Task: estimate the r2SCAN result for rutile stannic oxide (4.5 GPa).
Answer: wavenumber of the lowest-lying optical phonon at the Brillouin zone centre (negative if imaginary) 101.1 cm^-1

Task: estimate the r2SCAN result for TlGeP (P3m1, no. 156) (using the AlGeP cell parameters).
Answer: mean NN distance 2.345 angstrom and average distance from the Tl site to its 4 nearest neighbors 2.446 angstrom

Q: What does r2SCAN give for PdSn₂ (Fm3̄m, no. 225)?
A: The V/N is 23 Å^3/atom.
Experiment gives PdSn2 (I41/acd) a volume of 21.37 Å³/atom (diffraction).

Q: What does HSE06 give for Ba2Au (P-3m1) (+4.5% shear strain between [11-20] and [0001]) (remark: without LO-TO splitting)?
A: The highest Γ-point phonon frequency is 82 cm^-1.